crystal; symmetry; case; functional; remark; result; experimental value
In3P2As; P63mc; (10-10) surface, 10.9 Å film; r²SCAN; -; ionization energy 5.2 eV; -
LaCdIn2Al4; No. 123; -; BEEF-vdW; -; energy of formation 0.0 eV/atom; -
Li2AgPSe4; No. 121; -; GGA-PBEsol; -; mean electron mass 0.40 m_e; -
HgAl2Te2Se2; P1; -; LDA; -; mean electron mass 0.15 m_e; -
PdNi4; I4/mmm; -; r²SCAN; -; lowest optical phonon at the zone centre (negative if imaginary) 107.9 cm⁻¹; -
InAl5Sb6; Pm; neutral Sb vacancy (site 5 of 6), 24-atom cell; SCAN; doubtful; "net spin moment of the cell 0.334 μB; largest spin moment on one atom 0.033 μB"; -
inverse spinel magnesium indium oxide; No. 74; substitutional copper on the magnesium site (Cu_Mg), substitution level 1/4; r²SCAN-L; doubtful: it includes the strain energy of another functional's geometry; substitution energy 5.1 eV; -
(010) TlCdBr3 surface; No. 62; 4.1 Å thin film; N12; -; computed band gap 3.7 eV; -
(001) PdSbF6 surface; No. 225; 4.2 Å thin film; GGA-PBEsol; -; work function 6.7 eV; -
ZrP2O6F2; No. 164; freestanding sheet, 3-layer slab; r²SCAN+D3(BJ)-ATM; -; electron affinity 3.5 eV; -
TaAsTe; Immm; -; MACE-MPA-0 (machine-learned potential); -; energy of formation -0.4 eV/atom; -
LaRhSb2; -; (100) film, about 13 Å thick (on the ordered crystal's own axes), with Ce for the outermost La; r²SCAN; -; net moment 0.1 μB/atom; -
TaIrCo6; No. 123; -; PBEsol+DMFT; -; "largest lasting moment of a d shell in the paramagnet 0.523 μB; largest instantaneous moment of a d shell 1.562 μB"; -
(100) Zr2InAl surface; No. 119; 6.2 Å thin film; r²SCAN+D3(BJ)-ATM; -; surface energy 1.9 J/m2; -
Ba2SeTe; No. 59; -; GGA-PBEsol; -; energy of formation -1.9 eV/atom; -
(101) CaNi4Sn2 surface; No. 140; 10.9 Å thin film; LDA; doubtful: it includes the strain energy of another functional's geometry; surface energy 1.5 J/m2; -
Ruddlesden-Popper Sr2TiO4; I4/mmm; Cd substituting for Sr, 1 in 10; GGA-PBEsol; -; "computed widest gap near the Fermi level 2.062 eV; computed gap between filled and empty levels 2.062 eV"; undoped Sr2TiO4 (Ruddlesden-Popper n=1 layered perovskite, tetragonal, I4/mmm): band gap = 3.33 eV (powder, UV-Vis diffuse reflectance)
(110) La3Cu surface; No. 123; 10.3 Å thin film; optB88-vdW; -; work function 3.0 eV; -
(10-10) TaCrGe surface; No. 189; 5.8 Å thin film; GGA-PBEsol; -; "mean distance to the nearest neighbour 2.510 Å; distance between the film's outermost nuclei 4.219 Å; shortest distance between two atoms 2.401 Å"; -
CsCaHF2; No. 123; -; GGA-PBEsol; -; "shear modulus (Hill average) 26.50 GPa; Young's modulus (Hill average) 65.58 GPa; elastic constant C11 104.2 GPa; elastic constant C12 26.79 GPa; elastic constant C13 17.40 GPa; elastic constant C33 59.56 GPa"; -
D022 TiAl3; I4/mmm; Mg substituting for Ti, 20% Mg; rev-vdW-DF2; -; density of states within about 0.4 eV of the Fermi level 0.403 states/eV per atom; -
(110) Hf3SiN surface; No. 63; 12.9 Å thin film; HSE; -; work function 3.7 eV; -
(010) SrFeN2 surface; No. 14; 15.3 Å thin film; r²SCAN; -; "mean distance to the nearest neighbour 1.936 Å; distance between the film's outermost nuclei 14.00 Å; shortest distance between two atoms 1.634 Å"; -
Zr10MnSb5; C2; neutral Sb vacancy (next to 10 Zr), 32-atom cell; LDA; -; "density of states within about 0.4 eV of the Fermi level 0.985 states/eV per atom; spin polarisation near the Fermi level 1.82 %; net spin moment of the cell 4.779 μB; largest spin moment on one atom 3.042 μB"; -
Pd6CuIn5; C2/m; neutral In vacancy (site 2 of 3), 24-atom cell; r²SCAN+D3(BJ); -; density of states within about 0.4 eV of the Fermi level 0.364 states/eV per atom; -
Yb5Cu2Cd; I4/mcm; neutral Yb vacancy (14-fold site), 32-atom cell; r²SCAN; doubtful: the average over energy may be far from the value at the Fermi level itself, and can even change the other way; density of states within about 0.4 eV of the Fermi level 6.642 states/eV per atom; -
TiTaW2; No. 99; -; GGA-PBEsol; -; density of states within about 0.4 eV of the Fermi level 1.089 states/eV per atom; -
HMnCl3; P-1; -; SOGGA; "not the ground state; doubtful"; mean electron mass 2.12 m_e; -
Hf2RuZn; P4/mmm; -; PET-MAD-S 1.6 (machine-learned potential); without LO-TO splitting; top optical phonon 173 cm-1; -
(11-20) La2Ag2SiSn surface; No. 156; 7.0 Å thin film; PET-OMAD-S (machine-learned potential); -; surface energy 1.0 J/m2; -
K2LiAg3V2O8; No. 81; -; optB88-vdW; doubtful: it includes the strain energy of another functional's geometry; energy of mixing from KAg2VO4 and KLi2VO4 in the I-42m structure 2.232 meV/atom; -
A15-type V3Ge; -; substitutional chromium on the germanium site (Cr_Ge), substitution level 1/8; HSE; -; substitution energy 2.6 eV; -